Computed values

1. cadmium zinc oxide (CdZn2O3) [Cm]: MACE-MPA-0 (machine-learned potential) formation energy from the elements -1.41 eV/atom
2. In2SeS [P-6m2], neutral S interstitial, 32-atom cell: HSE06 theoretical widest gap in the density of states around E_F 1.360 eV, theoretical occupied-unoccupied gap 1.360 eV
3. SnPb2CGe2 [I-4m2]: rev-vdW-DF2 theoretical band gap 0.00 eV
4. indium gallium nitride (InGa3N4) [P63mc]: LDA theoretical widest gap in the density of states around E_F 1.063 eV, theoretical occupied-unoccupied gap 1.063 eV [experiment: In0.25Ga0.75N (alloy, wurtzite, P63mc): band gap = 2.71 eV (film, spectroscopic ellipsometry)]